Computed values

[PBEsol+SOC] Fr2MgH4 [I4/mmm], neutral H interstitial, 35-atom cell (remark: doubtful: differences from other cells or methods may come from unequal k-meshes, smearings or other settings): largest atomic spin magnetic moment = 0.251 Bohr magnetons
[vdW-DF2] CaNi2O5 (100) [Pmmn, No. 59], t_film = 3.6 Å: largest atomic spin magnetic moment = 0.584 Bohr magnetons
[rVV10] YFeF6 [C2/m, No. 12], free-standing 2D crystal, layer number N = 1: largest atomic spin magnetic moment = 4.059 Bohr magnetons
[r2SCAN meta-GGA] U2O2Cl5 [Cmmm]: largest atomic spin magnetic moment = 1.231 Bohr magnetons
[r2SCAN meta-GGA] KCrO2 [C2/m, No. 12]: largest atomic spin magnetic moment = 2.845 Bohr magnetons
[HSE03] B2 ScCo (110), t_film = 13.0 Å: largest atomic spin magnetic moment = 1.732 Bohr magnetons
[HSE06 hybrid DFT] EuSnF7 (001) [P21, No. 4], t_film = 8.1 Å: largest atomic spin magnetic moment = 5.856 Bohr magnetons
[PBEsol+U] NiV2O6 [Amm2], (010) surface, 8.0 Å film: largest atomic spin magnetic moment = 1.708 Bohr magnetons
[r2SCAN meta-GGA] SrCoSeO6 (11-20) [P312, No. 149], t_film = 4.9 Å: largest atomic spin magnetic moment = 1.935 Bohr magnetons
[WC] wurtz-stannite Cu2FeSiS4: largest atomic spin magnetic moment = 3.061 Bohr magnetons [measured: ordered moment 2.9 μB (for Fe, give or take 0.1, at 2 K, by neutron diffraction, on a powder)]
[r2SCAN meta-GGA] PtNi3O6 [R3, No. 146]: largest atomic spin magnetic moment = 1.606 Bohr magnetons
[N12-SX] NiTaO4 (110) [I41md, No. 109], t_film = 7.0 Å: largest atomic spin magnetic moment = 0.939 Bohr magnetons
[r2SCAN meta-GGA] Mn3ReO6 (010) [P21/c, No. 14], t_film = 10.5 Å (remark: not the ground state; doubtful: the result may have an error that comes from the set-up or the analysis): largest atomic spin magnetic moment = 4.173 Bohr magnetons
[HSE06 hybrid DFT] Cd6Hg4Zn2SbSe11 [Cm] (remark: doubtful): largest atomic spin magnetic moment = 0.000 Bohr magnetons
[HSE06 hybrid DFT] Cs4IrRhBr10 [I4/mmm]: largest atomic spin magnetic moment = 0.003 Bohr magnetons
[HISS] LiFeAl2O6 [C2/m] (remark: not the ground state): largest atomic spin magnetic moment = 2.959 Bohr magnetons
[DFT (PBEsol)] Co6BSn2 (111) [Fm-3m, No. 225], t_film = 8.6 Å: largest atomic spin magnetic moment = 0.840 Bohr magnetons
[MS-B86bl] Zr3Fe (110) [P4/mmm, No. 123], t_film = 9.0 Å (remark: doubtful): largest atomic spin magnetic moment = 1.352 Bohr magnetons
[r2SCAN meta-GGA] Cs2SrMnBr6 (10-10) [P-3m1, No. 164], t_film = 13.3 Å: largest atomic spin magnetic moment = 4.615 Bohr magnetons
[PBE0-1/3] perovskite YTiO3 [Pnma], Mo substituting for Ti, 1 in 8 (remark: doubtful: differences from other cells or methods may come from unequal k-meshes, smearings or other settings): largest atomic spin magnetic moment = 1.899 Bohr magnetons
[r2SCAN meta-GGA] WOI3 [P42/mnm, No. 136], neutral Cu(i), periodic cell with 40 atoms: largest atomic spin magnetic moment = 0.601 Bohr magnetons
[r2SCAN meta-GGA] TiVCl6 [C2/m, No. 12]: largest atomic spin magnetic moment = 2.239 Bohr magnetons
[WC] La3CrAlS7 [P63]: largest atomic spin magnetic moment = 3.435 Bohr magnetons
[SCAN] Rb4RhO4 [C2/m, No. 12]: largest atomic spin magnetic moment = 1.627 Bohr magnetons, median optical transition energy = 5.905 eV